Calculated properties

Formula, Space group, Case, Functional, Remark, Result, expt.
Bi₂Sb₂Te₃Se₃, No. 160, -, r2SCAN+rVV10, -, bulk modulus K 32 GPa, -
Mg₂Ge₂As₃P, No. 5, -, r²SCAN, -, V/N 24 Å^3/atom, -
(109) Mo₃W₂Ta₄ surface, No. 139, -, r²SCAN, -, E_surf 3.0 J/m², -
(111) Cu₄Li₂S₃ surface, No. 12, -, r²SCAN, -, E_surf 0.4 J/m², -
HfTeS, P3m1, -, r2SCAN+rVV10, -, mass density 7.05 g cm⁻³; energy relative to competing phases 20 meV atom⁻¹; cohesive energy 5.46 eV atom⁻¹; density of states at the Fermi level 0.04 per eV per atom, -
Ni₅Ge₃, No. 15, interstitial fluorine atom, r²SCAN, -, binding energy for single-F insertion 0.77 eV; change in cell volume induced by one extra fluorine atom 12.1 Å3; total magnetic moment of the cell with one extra F atom relative to the pristine cell 0.00 μ_B, -
Al₆NbTi, No. 123, -, r²SCAN, -, V/N 16 Å^3/atom, -
ZnCu₂GeSe₂S₂, No. 5, -, r²SCAN, -, V/N 20 Å^3/atom, -
(011̄5) Si₂BAs surface, No. 160, -, r2SCAN+rVV10, may be polar, E_surf 1.5 J/m², -
spinel mercury chromite, -, -, r2SCAN+rVV10, -, V/N 12 Å^3/atom, "volume = 11.53 Å³/atom (293 K, diffraction)"
Y2Ir2Cu, Immm, -, r²SCAN, -, calculated bandgap energy 0.0 eV, -
TaTiRbO₅, No. 62, -, r²SCAN, -, elastic shear modulus 42 GPa; Young's modulus 108 GPa, -
(211) Al₃Fe₄Si surface, No. 139, -, r²SCAN, -, E_surf 1.9 J/m², -
Ni₄Sr₃As₄, No. 71, -, r²SCAN, -, bulk modulus K 80 GPa, -
Ga₅CuO₈, No. 216, -, r2SCAN+rVV10, -, bulk modulus K 193 GPa, -
Hf₃GeN, No. 63, -, r²SCAN, -, enthalpy of formation -1.2 eV atom⁻¹, -
ZnAgSmP₂, No. 10, -, HSE, 4f levels left out, calculated bandgap energy 0.5 eV, -
Cd₂SiCAs₄, No. 82, -, r2SCAN+rVV10, -, net magnetic moment μ 0.0 μB per atom, -
(101̄0) GaInSe₃ surface, No. 169, -, r²SCAN, perhaps lowered by a distortion, E_surf 0.4 J/m², -
(120) MoTi₄Te₄ surface, No. 87, -, GGA-PBEsol, -, E_surf 0.6 J/m², -
natisite-type lithium vanadyl silicate, -, -, r2SCANh, -, calculated bandgap energy 3.1 eV, -
Sc₂YAsTe₃, No. 11, -, r2SCAN+rVV10, -, mass density 5.39 g cm⁻³; energy relative to competing phases 77 meV atom⁻¹; cohesive energy 4.83 eV atom⁻¹; density of states at the Fermi level 0.09 per eV per atom, -
orthorhombic MgGeN2, Pna21, (110) surface, r²SCAN, may be polar, E_surf 2.1 J/m², -
(110) Sn₃Na₄S₈ surface, No. 15, -, r²SCAN, -, ionization potential (IP) 5.4 eV, -